First-principles data

Q: What does r2SCAN give for tetragonal EuIr3P (I4mm, tetragonal)?
A: The volume is 16.9 Å³/atom.

Task: estimate the r2SCAN result for monoclinic KLaTiO4 (P2_1/m, monoclinic).
Answer: volume 20.6 Å³/atom
As measured, KLaTiO4 (P4/nmm) has a volume of 14.20 Å³/atom (298 K, diffraction).

Task: estimate the r2SCAN result for cubic Nb3Co (Pm-3n, cubic).
Answer: volume 16.3 Å³/atom

Q: What does r²SCANh give for TlLaMo2O8 (I-4)?
A: The volume is 15.3 Å³/atom.

Q: What does HSE06 give for NaMnF3 (Pnma)?
A: The volume is 12.8 Å³/atom.
In the lab, it shows a volume of 12.76 Å³/atom (diffraction).

Task: estimate the r2SCAN result for monoclinic AuVO4 (C2/c, monoclinic).
Answer: volume 12.5 Å³/atom

Task: estimate the r2SCAN result for PdAu2Bi3 (P63/mcm).
Answer: volume 24.7 Å³/atom

Q: What does r2SCAN give for hexagonal LuMnCo4 (P6_3mc, hexagonal)?
A: The volume is 13.5 Å³/atom.

Task: estimate the r²SCAN+rVV10 result for tetragonal Cs5AuBi2 (I4/mcm, tetragonal).
Answer: volume 49.5 Å³/atom

Q: What does r2SCAN give for Cu2MnO4 (P21)?
A: The volume is 9.7 Å³/atom.

Task: estimate the r2SCAN result for monoclinic Ca2Fe3O8 (C2, monoclinic).
Answer: volume 11.8 Å³/atom

Q: What does r²SCAN+U give for Fe3V2O8 (C2/m)?
A: The volume is 10.9 Å³/atom.

Q: What does r2SCAN give for tetragonal Sr3Rh2O7 (I4/mmm, tetragonal)?
A: The volume is 13.1 Å³/atom.

Task: estimate the PBE result for YFeCo (P4/nmm).
Answer: volume 17.6 Å³/atom

Task: estimate the r2SCAN result for ZrTaWB6 (P63/mmc).
Answer: volume 9.3 Å³/atom

Q: What does r2SCAN give for orthorhombic YMnCo4 (Cmmm, orthorhombic)?
A: The volume is 14.6 Å³/atom.

Task: estimate the r²SCANh result for rhombohedral InRhS3 (R-3, rhombohedral).
Answer: volume 19.1 Å³/atom

Q: What does PBE give for tetragonal MgH2P2O5 (P-4, tetragonal)?
A: The volume is 21.4 Å³/atom.

Q: What does r2SCAN give for tetragonal NaRhGe (I-42m, tetragonal)?
A: The volume is 18.7 Å³/atom.

Task: estimate the HSE06 result for hexagonal K3YIr2O9 (P6_3/mmc, hexagonal).
Answer: volume 14.7 Å³/atom

Q: What does r2SCAN give for hexagonal InTaSe2 (P-6m2, hexagonal)?
A: The volume is 23.9 Å³/atom.

Q: What does r²SCAN+U give for monoclinic Li2FeGaO4 (P2/m, monoclinic)?
A: The volume is 9.0 Å³/atom.

Q: What does PBE give for K3MoCl6 (P21/c)?
A: The volume is 30.1 Å³/atom.

Q: What does r²SCAN+U+rVV10 give for tetragonal KLaCo2O5 (P4/mmm, tetragonal)?
A: The volume is 12.9 Å³/atom.

Task: estimate the r²SCAN+rVV10 result for orthorhombic AgPb2BiSe4 (Cmmm, orthorhombic).
Answer: volume 26.8 Å³/atom

Q: What does r2SCAN give for monoclinic SrSiOS2 (Cm, monoclinic)?
A: The volume is 24.3 Å³/atom.

Task: estimate the r2SCAN result for monoclinic MoSiO5 (Cc, monoclinic).
Answer: volume 12.8 Å³/atom

Task: estimate the r2SCAN result for tetragonal TiWCo2Si2 (I-42d, tetragonal).
Answer: volume 13.9 Å³/atom

Q: What does PBE give for orthorhombic ReC (Pmma, orthorhombic)?
A: The volume is 13.7 Å³/atom.

Task: estimate the r²SCAN+U result for CaCo3V4O12 (R-3).
Answer: volume 9.9 Å³/atom

Q: What does r2SCAN give for NiTi3N4 (Pm-3m)?
A: The volume is 9.3 Å³/atom.

Task: estimate the PBE result for cubic K2TlBi (Fm-3m, cubic).
Answer: volume 38.1 Å³/atom